DFT results

Calculations on a sheet of 2H beta-GaSe (1 layer) with HSE06+D3(BJ) yield an electron affinity of 3.39 eV. As measured, GaSe (phase not stated) has an electron affinity of 3.35 eV. Calculations on ZrNb2Mn8Al (space group P3m1) with SevenNet-0 (machine-learned potential) yield a bulk modulus of 180 GPa. Calculations on Bi1 K2 Nb1 O6 (space group #225) with PBE yield a lattice constant a of 8.249 Å. Calculations on the ordered W0.5Mo0.5Si2 (110) surface (space group #123) (9.0 Å film) with PBEsol yield a density of states within about 0.2 eV of the Fermi level of 0.455 states/eV per atom. With LDA, we obtain for the (001) surface of B20 PtAl (space group P213) (9.8 Å film) a calculated band gap of 0.00 eV. Experiment gives bulk PtAl (cubic chiral B20 (FeSi type), P213) a band gap of 0 eV (metallic, no gap). Calculations on CuH (space group P63mc) with PBE+D3 (remark: doubtful: it includes the strain energy of another functional's geometry) yield an energy of formation of 0.11 eV/atom. When it is measured, the formation enthalpy is 5.1 kcal/mol (298 K). With PBE+D3(BJ), we obtain for Al1 Ga1 O3 (space group #161) a calculated smallest direct gap of 4.287 eV. When Al1 Ga1 O3 (alloy, R-3c) is measured, the band gap is 6.45 eV (film, XPS energy-loss onset). Calculations on the Co1 Fe1 Ni2 (110) surface (space group #99) (6.9 Å film) with LDA yield a work function of 4.59 eV. Calculations on Cs1 K3 S1 Se5 (space group #1) with HSE06 yield a calculated band gap of 1.68 eV. Calculations on the tetragonal WO3 (100) surface (space group #130) (13.2 Å film) with PBE yield a calculated smallest direct gap of 1.045 eV. In experiments on bulk WO3 (P21/c), the smallest direct gap is 3.5 eV (direct optical gap, photoelectrochemical). Calculations on ordered RbBr0.5I0.5 (space group #123) with PBEsol yield a mean electronic relative permittivity of 3.199, a long-wavelength refractive index (mean over directions) of 1.789 and a birefringence (extraordinary less ordinary index) of -0.011. Calculations on zinc-blende InP (space group #216) with HSE06@PBE yield a calculated band gap of 1.37 eV. In the lab, InP (F-43m) shows a band gap of 1.42 eV (zincblende, 0 K). Calculations on a neutral V_S center in a sheet of S1 Se1 Sn1 (36-atom cell) with PBE (remark: doubtful) yield an ionization energy of 5.57 eV. With HSE06, we obtain for the Mg1 Te3 (100) surface (space group #113) (7.8 Å film) (remark: doubtful: the cells may differ in a second way, such as a distortion that only some of them made, so their differences needn't come from the stated change) a calculated band gap of 1.16 eV. With PBE, we obtain for the zinc-blende Si0.5Ge0.5 (110) surface (9.9 Å film, hydrogen-capped) an electron affinity of 3.44 eV. With PBE, we obtain for the ordered Hf0.5Ti0.5O2 (100) surface (space group #113) (7.1 Å film) a calculated smallest direct gap of 2.551 eV. With HSE06@PBE, we obtain for the antifluorite Na2Se (110) surface (space group #225) (4.8 Å film) an electron affinity of 2.10 eV. Calculations on Ge2 Ni1 Pt1 (space group #31) with PW91 yield a density of states within about 0.2 eV of the Fermi level of 0.317 states/eV per atom. With PBEsol, we obtain for Nb5W3C8 (space group I4/mmm) an energy of formation of -0.35 eV/atom. Calculations on the (100) surface of WP2 (space group C2/m) (11.1 Å film) with MACE-MPA-0 (machine-learned potential) yield a surface energy of 1.61 J/m2. With r²SCAN, we obtain for the ordered Ge0.5Sn0.5O2 (001) surface (space group #14) (5.1 Å film) a surface energy of 1.49 J/m2. Calculations on a Ga_Zn center in N2 Si1 Zn1 (space group #160) (1 in 7) with PBE yield a calculated widest gap near the Fermi level of 0.714 eV and a calculated gap between filled and empty levels of 0.000 eV. Calculations on Ge4 Si2 Ta3 (space group #5) with r²SCAN yield a density of states within about 0.2 eV of the Fermi level of 0.365 states/eV per atom. Calculations on a (100) film of Ge3 Mg2 O8 (about 10 Å thick (on the ordered crystal's own axes)) with LAK yield a calculated smallest direct gap of 4.266 eV.